Calculated properties

Calculations on ZrTiSi<sub>4</sub> (110) (F222) (t<sub>film</sub> = 6.4 Å) with optB88-vdW yield an electronic DOS in a window of about ±0.2 eV centered on the Fermi energy of 0.527 states/eV per atom.

With PBEsol, we obtain for SnGe<sub>2</sub>S<sub>3</sub> (11-20) (P3m1) (t<sub>film</sub> = 7.7 Å) a mean nearest-neighbour distance of 2.475 Å, a slab thickness between the outermost nuclei of 6.279 Å and a minimum nearest-neighbour distance of 2.421 Å.

With PBE, we obtain for a neutral Si vacancy (site 1 of 3) in SnSiC2 (P3m1) (36-atom cell, from the pure elements) a formation energy of 5.9 eV.

Calculations on reidite (ZrSiO4) (I41/a) with PBEsol yield a calculated density of 5.181 g cm⁻³, a mean nearest-neighbour distance of 1.740 Å, a unit-cell parameter a of 4.739 Å, a cell parameter along the c axis of 10.46 Å and a mean Si–neighbor distance (4 nearest neighbors) of 1.660 Å. Experiment gives it a density of 5.16 g/cm³ (reidite, scheelite type) and a = 4.776, c = 10.62 Å (diffraction).

Calculations on neutral interstitial Li in calcite CaCO<sub>3</sub> (40-atom supercell, referenced to the pure elements) with MACE-MPA-0 (machine-learned potential) yield a formation energy of -0.2 eV.

With HSE06, we obtain for CsRbNaScF<sub>6</sub> (F-43m) (remark: doubtful: it includes the strain energy of another functional's geometry) a formation energy referenced to the Fm-3m phases of Rb<sub>2</sub>NaScF<sub>6</sub> and Cs<sub>2</sub>NaScF<sub>6</sub> of 3.005 meV per atom.

Calculations on Li<sub>2</sub>Sr<sub>2</sub>CTe (Pmn2<sub>1</sub>) with PBEsol yield a unit-cell parameter a of 4.110 Å, a b of 7.514 Å, a cell parameter along the c axis of 8.453 Å, a calculated density of 4.182 g cm⁻³, a mean nearest-neighbour distance of 2.526 Å and a minimum nearest-neighbour distance of 2.223 Å.

Calculations on MgZn<sub>4</sub>Te<sub>5</sub> (11-20) (R3m) (t<sub>film</sub> = 4.3 Å) with PBEsol yield a γ<sub>surf</sub> of 0.3 J m-2.

With revPBE, we obtain for a 2D form of Sb<sub>2</sub>S<sub>3</sub> (R-3m) (layer count 2) an ionization potential of 5.5 eV.

Calculations on a 2D form of CoCl<sub>2</sub> (P-3m1) (layer count 2) with rev-vdW-DF2 yield an electron affinity (EA) of 6.3 eV.

Calculations on the (11-20) surface of wurtzite CuCl (P63mc) (7.7 Å film) with PW91 yield a calculated minimum direct band gap of 1.648 eV. In the lab, bulk CuCl (F-43m) shows a band gap of 3.39 eV (2 K).

Calculations on Hf<sub>2</sub>ZrSe<sub>6</sub> (C2/m) with HSE06 yield a calculated minimum direct band gap of 1.123 eV.